Calculated properties

PET-MAD-S 1.6 (machine-learned potential) gives Tl2FBr (P4/mmm, No. 123) a volume per atom of 31.1 Å³ per atom.
In the lab, unstrained KF (Fm-3m) shows a volume of 19.11 Å³/atom (diffraction). PET-OMAD-S+D3(BJ) (machine-learned potential) gives rock-salt KF (-1% uniaxial strain along [001]) a volume per atom of 17.8 Å³ per atom.
GGA-PBE gives FeCoPd2 (F-43m, No. 216) (on the lattice of FeCoNi2) a mean nearest-neighbor separation of 2.443 Å and a ⟨d⟩ from the Pd site to its 8 NNs of 2.443 Å.
LDA predicts that ZnHgTe2 (R3m, No. 160) (-1% biaxial strain in the (0001) plane) has a volume per atom of 30.2 Å³ per atom.